Calculated properties

DFT-r2SCAN gives BiKO6Ti2 [P4mm] (remark: without LO-TO splitting) an ω_max(Γ) of 771 1/cm.
DFT-PBEsol predicts that BeSe [P42/mnm] (-1% uniaxial strain along [001]) has an average volume per atom of 17.7 Å3/atom.
SevenNet-0 (machine-learned potential) predicts that CuHfPdY [F-43m] has an average volume per atom of 19.4 Å3/atom.
MS1 predicts that Lu6S12W [R-3] has a calculated lowest direct band-gap energy E_dir of 0.862 eV.
DFT-r2SCAN gives Ca2La4Sn2AsN [I4/mmm] an average volume per atom of 30.0 Å3/atom.
DFT-HSE06 gives Mo2Ti3Zn [Cmmm] an electronic density of states near the Fermi level (within about 0.2 eV) of 0.636 states/eV per atom.
DFT-PBEsol gives ordered Mg0.5Zn1.5Pd [P6/mmm] a calculated Eg of 0.00 eV.
rev-vdW-DF2+U predicts that CrLu2O6 [I-42m] has a calculated Eg of 2.23 eV.
DFT-HSE06 predicts that BaH5La [C2/c] has a calculated lowest direct band-gap energy E_dir of 3.136 eV.
DFT-PBEsol gives ordered In0.25Ga0.5Al0.25Sb [Amm2] an average volume per atom of 30.2 Å3/atom.
DFT-r2SCAN gives CdGa2O4 [P-42m] (+2.4% biaxial strain in the (001) plane) a static relative permittivity of 7.5.
DFT-HSE06 gives monoclinic Y2O3 [C2/m] (remark: without LO-TO splitting) an ω_max(Γ) of 617 1/cm. Experimentally, Y2O3 (Ia-3) has a highest zone-centre phonon of 592 cm⁻¹ (powder, Raman).